When defect chalcopyrite HgGa<sub>2</sub>Se<sub>4</sub> is calculated with r2SCAN+rVV10, the bulk modulus is 41 GPa. Measurements on it find a bulk modulus of 39 GPa (powder, high-pressure XRD to 13.2 GPa in methanol-ethanol).
When Ca3PtAu2 [Cmmm] is calculated with DFT-r2SCAN, the states at Fermi level with spin-orbit coupling is 0.53 per eV per atom.
When CsCuPSe3 [P21/c] is calculated with r2SCAN+rVV10, the mean Bader charge (Cs) is 0.81 e, the mean Bader charge (Cu) is 0.34 e, the mean Bader charge (P) is 0.43 e and the mean Bader charge (Se) is -0.53 e.
We ran r2SCAN+rVV10 on C8H15N3O3S [P-1] and found that its mean electron mass is 8.80 m_e.
We ran DFT-r2SCAN on CsRbPb2F6 [Amm2] and found that its field gradient Vzz (Cs) is 9.57 ×10²¹ V/m², its field gradient's asymmetry (Cs) is 0.47, its quadrupole coupling size (Cs) is 0.793 MHz, its highest NQR line (Cs) is 0.166 MHz, its field gradient Vzz (Rb) is 5.45 ×10²¹ V/m² and its field gradient's asymmetry (Rb) is 0.10.
When NiRh<sub>6</sub>Ga [C2/m] is calculated with DFT-r2SCAN, the field gradient Vzz (Ni) is -5.49 ×10²¹ V/m², the field gradient's asymmetry (Ni) is 0.02, the quadrupole coupling size (Ni) is 21.5 MHz, the highest NQR line (Ni) is 10.7 MHz, the field gradient Vzz (Ga) is -0.78 ×10²¹ V/m² and the field gradient's asymmetry (Ga) is 0.42.
When BaPuF<sub>5</sub> [P4/mmm] is calculated with r2SCAN+U, the volume is 15 Å³/atom.
We ran DFT-r2SCAN on PdTi6N4 [Cmcm] and found that its plasma frequency is 2.78 eV, its rms Fermi velocity is 2.79 ×10⁵ m/s, its resistivity times mean free path is 19.8 ×10⁻¹⁶ Ω m², its lowest plasma frequency is 1.90 eV, its highest plasma frequency is 3.51 eV and its resistivity times mean free path along best axis is 13.1 ×10⁻¹⁶ Ω m².
We ran DFT-r2SCAN on Ba<sub>2</sub>MgAg<sub>4</sub>Ga<sub>3</sub> [P-4m2] and found that its electrons per atom (filled shells, Ba 5p) is 6.0, its band centre from the Fermi level (filled shells, Ba 5p) is -13.70 eV, its electrons per atom (filled shells, Ag 4d) is 9.8, its band centre from the Fermi level (filled shells, Ag 4d) is -5.12 eV, its electrons per atom (filled shells, Ga 4s) is 1.6 and its band centre from the Fermi level (filled shells, Ga 4s) is -6.03 eV.
We ran r2SCAN+rVV10 on Cs<sub>2</sub>HgI<sub>2</sub>Br<sub>2</sub> [P2<sub>1</sub>/m] and found that its electrons per atom (filled shells, Cs 5p) is 6.0, its band centre from the valence band top (filled shells, Cs 5p) is -6.93 eV, its electrons per atom (filled shells, Hg 5d) is 10, its band centre from the valence band top (filled shells, Hg 5d) is -5.73 eV, its electrons per atom (filled shells, I 5p) is 5.5 and its band centre from the valence band top (filled shells, I 5p) is -0.92 eV.
We ran r2SCAN shifted to the HSE06 gap on CsAgTiO<sub>3</sub> [C2/c] and found that its refractive index at 589 nm (at 4° from a) is 1.97, its refractive index at 589 nm (along b) is 1.99 and its refractive index at 589 nm (nearly perpendicular to the ab plane) is 2.00.
We ran DFT-r2SCAN on CeRhIn [P-62m] and found that its magnetisation is 0.16 T and its spin polarisation at Fermi level is 52 %.
We ran r2SCAN+rVV10 on NaLi<sub>2</sub>Tl<sub>3</sub>Br<sub>6</sub> [C2/m] and found that its field gradient Vzz (Na) is 0.36 ×10²¹ V/m², its field gradient's asymmetry (Na) is 0.07, its quadrupole coupling size (Na) is 0.917 MHz, its highest NQR line (Na) is 0.459 MHz, its field gradient Vzz (Li) is -0.035 ×10²¹ V/m² and its field gradient's asymmetry (Li) is 0.69.
We ran DFT-r2SCAN on IrF<sub>3</sub> [R-3c] and found that its distance to the next valence band is 0.45 eV.
We ran DFT-HSE06 on Li<sub>6</sub>PaO<sub>6</sub> [R-3m] and found that its calculated band gap is 0.0 eV.
When TaRu<sub>6</sub>Al<sub>5</sub> [Cmmm] is calculated with DFT-r2SCAN (remark: metallic, and in good metals electrons carry most of the heat), the bulk over shear modulus is 1.91, the longitudinal sound speed is 6.50 km/s, the transverse sound speed is 3.61 km/s, the mean sound speed is 4.02 km/s, the Debye temperature is 501 K and the minimum lattice thermal conductivity is 1.3 W/(m K).
We ran DFT-r2SCAN on Co<sub>5</sub>PdPt<sub>2</sub> [I4/mmm] and found that its resistivity times mean free path along worst axis is 8.02 ×10⁻¹⁶ Ω m² and its spin polarisation of current is 49 %.
When Zr<sub>5</sub>CdPb<sub>3</sub> [P6<sub>3</sub>/mcm] is calculated with DFT-r2SCAN, the electrons per atom (filled shells, Zr 4d) is 3.2, the band centre from the Fermi level (filled shells, Zr 4d) is -1.48 eV, the electrons per atom (filled shells, Cd 4d) is 9.9, the band centre from the Fermi level (filled shells, Cd 4d) is -9.28 eV, the electrons per atom (filled shells, Pb 6s) is 1.5 and the band centre from the Fermi level (filled shells, Pb 6s) is -9.14 eV.
We ran r2SCAN+U on LiMnFeO<sub>4</sub> [Imma] and found that its electron mass (along a) is 0.92 m_e, its electron mass (along c) is 1.4 m_e and its electron mass (along b) is 1.6 m_e.
We ran DFT-r2SCAN on La<sub>4</sub>RuCu<sub>3</sub> [P4/mmm] and found that its reflectance (450 nm) is 48 %, its reflectance (550 nm) is 52 %, its reflectance (633 nm) is 53 % and its reflectance (650 nm) is 52 %.
We ran DFT-r2SCAN on NaClO4·H2O [C2/c] and found that its gap slope with pressure is 143 meV/GPa, its calculated gap slope with log volume is -2.22 eV, its calculated least direct gap slope with log volume is -2.15 eV and its hydrostatic bulk modulus is 15.5 GPa.
When TmZnGa [P63/mmc] is calculated with DFT-r2SCAN, the electrons per atom (filled shells, Tm 5d) is 2.3, the band centre from the Fermi level (filled shells, Tm 5d) is -2.39 eV, the electrons per atom (filled shells, Zn 3d) is 9.9, the band centre from the Fermi level (filled shells, Zn 3d) is -7.57 eV, the electrons per atom (filled shells, Ga 4s) is 1.2 and the band centre from the Fermi level (filled shells, Ga 4s) is -6.81 eV.
When V6IrPd [Pm-3] is calculated with DFT-r2SCAN, the mean Bader charge (V) is 0.72 e, the mean Bader charge (Ir) is -2.45 e and the mean Bader charge (Pd) is -1.84 e.
We ran DFT-r2SCAN on LaZn11Ge [C2/m] and found that its calculated band gap is 0.0 eV.